r2SCAN0 predicts that trigonal Ga₂InScO₆ (space group P3m1, #156) (under biaxial strain of +1% in the (0001) plane, other dimensions fixed) has a calculated direct gap E_g,dir of 4.581 eV.
SevenNet-l3i5 (machine-learned potential) gives rhombohedral GaInO₃ (space group R3c, #161) (+0.8% axial strain in the [11-20] direction) a strain energy per atom of 0.460 meV atom⁻¹ and a uniaxial normal stress (compression negative) of 1.613 GPa.
As measured, Zn2MgO3 (alloy, P63mc) has a band gap of 3.99 eV (film, optical transmission). HSE06@PBE predicts that trigonal Zn₂MgO₃ (space group P3m1, #156) has a calculated direct gap E_g,dir of 3.102 eV.
MACE-MPA-0 (machine-learned potential) predicts that In3Ag5Se4 (space group Cm) has an enthalpy of formation of -0.12 eV/atom.
DFT-r2SCAN gives TaWSe4 (space group P-6m2) (on the lattice of TaWS4) an average DOS within approximately ±0.2 eV of the Fermi level of 0.432 states/eV per atom.
DFT (LDA) predicts that an ultrathin sheet of Zr₃SSe₅ (remark: doubtful) has a VBM depth below vacuum of 5.78 eV.
DFT-PBEsol predicts that orthorhombic CuNa₃O₂ (space group Ibam, #72) ((001) plane strained biaxially by -0.8%) has a volume of 13.5 Å³ per atom.
DFT-r2SCAN gives orthorhombic GaWMg₁₄ (space group Amm2, #38) a calculated bandgap of 0.00 eV.
Experiment gives unstrained BiSCl (SbSI type, Pnma) a band gap of 1.89 eV. HSE06@PBE predicts that demicheleite-(Cl) (BiSCl) (space group Pnma, #62) (uniaxial strain ∥ [001]: +4.5%, transverse dimensions constant) has a calculated direct gap E_g,dir of 2.661 eV.
DFT-r2SCAN gives CrSbO4 (space group Cmcm) (remark: not the ground state; doubtful) a hole effective mass m_h* harmonically averaged over directions of 1.886 m_0.
DFT-PBEsol predicts that rhombohedral Sn₃SiGe₄ (space group R3, #146) ((0001) plane strained biaxially by +1%) has a volume of 23.5 Å³ per atom.
As measured, Fe0.75Co0.25 (alloy, Im-3m) has a saturation moment per atom of 2.45 μB (magnetization). DFT-r2SCAN gives CoFe3 (space group P4/mmm) a total magnetic moment per atom of 2.45 μB/atom.